r²SCAN run on Sc6AsPS4 (C2/m) finished: atomic volume = 18.4 Å³/atom
optB88-vdW run on Hf2VSe4Te2 (P3m1), lattice fixed to that of Hf2SnSe4Te2 finished: density of states within about 0.2 eV of the Fermi energy = 0.435 states/eV per atom, DOS spin polarization near E_F = 71.68 %, maximum atom-resolved spin moment = 1.502 Bohr magnetons
PET-OMAD-S (machine-learned potential) run on In3Ga2AsSb4 (R3m), uniaxial [0001] strain of -2.25% finished: lowest optical phonon frequency at Γ (imaginary shown as negative) = 25.69 cm⁻¹
HSE run on Ir2CuZn3 (Cmmm) finished: density of states within about 0.2 eV of the Fermi energy = 0.132 states/eV per atom
GGA-PBEsol run on IrPt2Pd (P4/mmm) finished: Θ_D (elastic) = 300.6 K
r²SCAN+SOC run on RbLiBr2 (R-3m) finished: atomic volume = 29.9 Å³/atom; vs experimental value: RbLiBr2 (Cmcm): volume = 31.56 Å³/atom (diffraction)
GGA-PBEsol run on YScAlN3 (P3m1), uniaxial [1-100] strain of -0.8% finished: atomic volume = 11.2 Å³/atom
GGA-PBEsol run on Hf2InC (R-3m) finished: density of states within about 0.2 eV of the Fermi energy = 0.236 states/eV per atom, mean Fermi velocity ⟨v_F⟩ = 6.286 10⁵ m/s
GGA-PBEsol run on Li4CaN2 (I41/amd), lattice fixed to that of Li4SrN2 finished: calculated smallest direct gap = 1.279 eV
HSE run on Ta4GeSn3 (Cmmm) (remark: without LO-TO splitting) finished: highest optical phonon frequency at Γ = 221 cm⁻¹
r²SCAN run on Ag5Sn (R32), (10-10) biaxial strain, ε_∥ = +3.6%, ε_⊥ = 0 finished: mean distance to the closest neighbouring atom = 2.950 Å, smallest first-neighbour distance of silver = 2.940 Å, maximum first-shell bond length around silver = 3.057 Å
MS2 run on CdHgS2 (P3m1) finished: atomic volume = 25.8 Å³/atom